Computed values

| Crystal | Symmetry | System | Functional | Remark | Magnetic moment [μB/atom] | measured |
|---|---|---|---|---|---|---|
| tetragonal Mn2NiZn | P4/mmm | - | DFT-PBEsol | - | 1.79 | - |
| monoclinic H4CuO2Cl2 | C2/m | - | DFT (r2SCAN) | not the ground state | 0.11 | - |
| WMn | Pm-3m | - | DFT-PBE | not the ground state; doubtful | 0.27 | - |
| monoclinic Nb2WMoO8 | C2/m | +2.4% (100) biaxial strain | RPBE+U | - | 0.12 | - |
| rhombohedral ScBiFe2O6 | R3 | AFM, alternating (0001) planes | DFT-PBEsol | - | 0.00 | - |
| monoclinic CrMn3P4O16 | Pm | - | PBE+U | - | 0.62 | - |
| Cs3CoBr5 | I4/mcm | spins ferromagnetic | DFT-PBE | - | 0.33 | - |
| hexagonal Gd2O3 | P-3m1 | +2% (0001) biaxial strain | DFT-PBEsol | - | 2.80 | - |
| cubic Fe | Im-3m | - | DFT-PBE | - | 2.25 | saturation moment per atom = 2.2 μB (bulk) |
| tetragonal Ba2Mn2Sb3Bi | I4mm | -3% (001) biaxial strain | DFT-PBE | - | 0.00 | - |
| monoclinic CuSe2O5 | C2/c | +1.5% (010) biaxial strain | PBE0 | not the ground state | 0.12 | - |
| orthorhombic CaPbV2O6 | Amm2 | - | PBE+U | - | 0.00 | - |
| orthorhombic Sc3Cr2Si3 | Cmcm | - | DFT-PBE | - | 0.48 | - |
| orthorhombic Co2GaO3F | Pnma | - | DFT (r2SCAN) | - | 0.86 | - |
| Mn2PdZn | P4/mmm | +2.4% biaxial strain in the (001) plane | AM05 | not the ground state | 1.95 | - |
| hexagonal NbVS4 | P-6m2 | - | MS2 | - | 0.18 | - |
| hexagonal VZrSe4 | P-6m2 | - | rev-vdW-DF2 | - | 0.15 | - |
| ScRh3Co3P4 | P-6m2 | - | DFT-PBE | - | 0.00 | - |
| NiAs-type CrSb | P63/mmc | - | revTPSS | - | 1.39 | - |
| rhombohedral BaFe2TiO6 | R3 | constrained to the BaFe2HfO6 lattice | DFT (r2SCAN) | - | 0.00 | - |
| scheelite-type YCrO4 | - | +1% (001) biaxial strain | PW91 | - | 0.17 | - |
| CoNi | P63/mmc | - | DFT (LDA) | - | 1.13 | CoNi (alloy, Fm-3m): saturation moment per atom = 1.235 μB (magnetic induction) |
| monoclinic CoNiO2 | P2/m | +2.4% (100) biaxial strain | DFT (r2SCAN) | - | 0.00 | - |
| hexagonal CsRb2Fe2F9 | P6_3/mmc | - | PBE+U | - | 0.71 | - |